triclinic GaVSe4 (P1) / HSE06 / calculated E_gap: 0.00 eV
monoclinic Cu5InF8 (C2/m) / HSE06 / calculated E_gap: 2.07 eV
Sn3SSe3Te2 (P3m1), P3m1 order with 12% unlike pairs / PBEsol+D3(BJ) / calculated E_gap: 0.00 eV
monoclinic Sn3Si3N8 (Pm) / HSE06 / calculated E_gap: 2.88 eV
tetragonal B4P3As (I-42m), -1% axial strain in the [001] direction / HSE06 / calculated E_gap: 1.74 eV
monoclinic MnO (Cm) / B1WC / calculated E_gap: 1.59 eV [observed: MnO (Fm-3m): band gap 4.1 eV (powder, O K-edge x-ray emission and absorption)]
tetragonal LiBGeO4 (I-4), ε_biax = -0.5% in the (110) plane / GW (G0W0@PBE) / calculated E_gap: 7.55 eV
orthorhombic PdAgCuO4 (Imma), ε_biax = -1% in the (001) plane / PBEsol / calculated E_gap: 0.00 eV
trigonal NbV5 (P-3m1) / HSE06 / calculated E_gap: 0.00 eV
trigonal ZrNbCAs (P-3m1), P-3m1 chemical order, 15% hetero-pairs / PBEsol / calculated E_gap: 0.00 eV
monoclinic Fe2Co5Ni5 (C2/m), ε_biax = -1% in the (010) plane / PBEsol / calculated E_gap: 0.00 eV
orthorhombic RuNi3Ge2Si2 (Amm2) / rMS-RPBEl / calculated E_gap: 0.00 eV
rhombohedral TiS2 (R-3m), at 2 GPa / LDA / calculated E_gap: 0.00 eV [observed: TiS2 (1T, P-3m1) at ambient pressure: band gap 0.17 eV]
monoclinic Sb4Se2S3 (C2/c) / HSE06+D3(BJ) / calculated E_gap: 1.04 eV
brookite (TiO2), applied [010]–[001] shear of +4.5% / SCAN / calculated E_gap: 2.76 eV [observed: unstrained TiO2 (brookite, Pbca): band gap 3.3 eV (approximate value)]
CaMn2O3 (Cmmm), on the lattice of CaCu2O3 / HSE06 / calculated E_gap: 0.00 eV
orthorhombic Os2Fe4GaSn (Amm2), ε_biax = -2.4% in the (010) plane / PBEsol / calculated E_gap: 0.00 eV
triclinic Sr10N4SeS3 (P1), (010) plane strained biaxially by -3%, remaining dimensions unchanged / HSE06 / calculated E_gap: 1.71 eV
tetragonal TiNbSn2As2 (P4mm), ε_biax = +4.5% in the (001) plane / HSE06 / calculated E_gap: 0.00 eV
Sr6IrO (P-31m) / r2SCAN / calculated E_gap: 0.00 eV
triclinic Nb3VAu2 (P-1) / HSE06 / calculated E_gap: 0.00 eV
C4H4N8O2 (P21/c) / HISS / calculated E_gap: 4.02 eV
rhombohedral ZnSc2SnO6 (R3) / QSGW / calculated E_gap: 6.09 eV
AgCuZnSnTe4 (Ama2) / HSE06 / calculated E_gap: 0.00 eV